Computed values

Q: What does DFT (LDA) give for breithauptite (nickel monoantimonide) (uniaxially strained by -2% along [0001]) (remark: without LO-TO splitting)?
A: The highest zone-center phonon frequency is 289 cm⁻¹.

Q: What does DFT-PBEsol give for palladium ditelluride (space group #205)?
A: The volume is 23.7 Å³ per atom.
As measured, PdTe2 (P-3m1) has a volume of 23.90 Å³/atom (113 K, diffraction).

Task: estimate the HSE06@PBE result for Ba₂SrSi₆N₂O₁₂ (space group #143) (at a pressure of 3 GPa).
Answer: calculated band gap 6.48 eV

Task: estimate the DFT-PBE result for Ti₆BSi₂ (space group #189).
Answer: density 4.446 g/cm³, mean distance to the nearest neighbour 2.503 Å, lattice constant a 6.786 Å, lattice constant c 3.317 Å and mean distance from the Ti site to its first shell of neighbours 2.805 Å
As measured, it has a = 6.801, c = 3.338 Å (diffraction).